Simulation summary

* bixbyite diindium trioxide (space group Ia3̄), neutral Hᵢ, In-rich limit, 40-atom supercell: r2SCAN+D3(BJ) (remark: doubtful: it includes the strain energy of another functional's geometry) defect formation energy 0.60 eV
* β-dimagnesium diphosphate (space group C2/m), (110) face, 10.0-Å-thick slab: PBEsol electron affinity 2.42 eV
* Cu₃Mg (space group R3̄m), (112̄0) face, 5.4-Å-thick slab: PET-OMAD-S (machine-learned potential) surface energy per unit area 1.17 J m⁻²
* marcasite-type ruthenium diphosphide (space group Pnnm), (100) face, 5.1-Å-thick slab: PBEsol work function 4.92 eV
* ZrGeO₄ (zirconium orthogermanate) (space group Cmmm), (010) face, 16.7-Å-thick slab: MACE-MPA-0 (machine-learned potential) surface energy per unit area 0.93 J m⁻²
* monoclinic aluminum orthoniobate, As_{O} (site 2 of 4), substituted fraction x = 1/32: PBE (remark: doubtful) total spin magnetic moment of the cell 0.111 μ_B, maximum site-projected spin moment 0.030 μ_B
* Mg₂O₄SnZn (space group Cmmm): PBEsol ΔHf -1.77 eV/atom
* rock salt magnesium selenide, (110) face, 7.8-Å-thick slab: PBE surface energy per unit area 0.63 J m⁻²
* CuPt-ordered Ga2PAs (space group R3m): PBEsol average volume per atom 22.0 Å³ per atom
* TaC (tantalum(IV) carbide) (space group F4̄3m), (110) face, 5.1-Å-thick slab: PBE (remark: doubtful) near-Fermi-level density of states (DOS, window half-width ≈ 0.2 eV) 0.272 states/eV per atom
* silver subfluoride (Ag₂F) (space group P3̄m1), (112̄0) face, 6.1-Å-thick slab: PET-MAD-S 1.6 (machine-learned potential) surface energy per unit area 0.78 J m⁻²
* rhombohedral barium metatitanate: PBE average volume per atom 13.5 Å³ per atom; vs measured: volume = 12.84 Å³/atom (diffraction)
* rutile vanadium(IV) oxide: PBE length of lattice vector a 4.586 Å, unit-cell edge length c 2.839 Å, mass density 4.612 g/cm3, average nearest-neighbor distance 1.923 Å, shortest interatomic distance d_min 1.923 Å; vs measured: a = 4.55, c = 2.86 Å (rutile, high-temperature phase, above 68 C), density = 4.65 g/cm³ (tetragonal, theoretical density)
* Ba₂O₆ScTa (space group Amm2): PBE length of lattice vector a 8.358 Å, b-axis length 5.859 Å, unit-cell edge length c 5.871 Å
* HfO2 (space group P42/nmc): HSE06@PBE theoretical bandgap 6.44 eV; vs measured: HfO2 (amorphous): band gap = 5.7 eV (electron energy loss spectroscopy)
* ordered In₀.₅Ga₀.₅Se (space group P3m1): LDA (remark: doubtful: the gap is so narrow that the bands may be inverted) electron effective mass m* 0.06 mₑ
* AuAg9In2 (space group P4/mmm), neutral In vacancy, 24-atom cell: PBEsol near-Fermi-level density of states (DOS, window half-width ≈ 0.4 eV) 0.265 states/eV per atom
* NbSi₄W (space group C2/m), Re_{Nb}, substituted fraction x = 1/6: r2SCAN (remark: doubtful: it includes the strain energy of another functional's geometry) ΔE_sub 0.03 eV
* PbBrCl (lead bromide chloride), 2D sheet: HSE06 theoretical bandgap 3.82 eV
* α-cristobalite germanium(IV) oxide (space group P4₁2₁2), (001) face, 9.1-Å-thick slab: HSE03 electron affinity 5.85 eV
* SiO₂ (silicon(IV) oxide), film with its surfaces parallel to the (101̄0) planes, thickness ≈ 7 Å, S substituted for the outermost O: r2SCAN+D3(BJ) electron affinity 5.09 eV
* Hg2AsI (space group R3m): PBE+D3(BJ) theoretical bandgap 0.00 eV
* Sn3PbSe2S2 (space group P4/mmm): r2SCAN bulk modulus K 56 GPa
* TaTe₄ (tantalum tetratelluride) (space group P4/mcc), (100) face, 13.2-Å-thick slab: PET-MAD-S 1.6 (machine-learned potential) surface energy per unit area 0.05 J m⁻²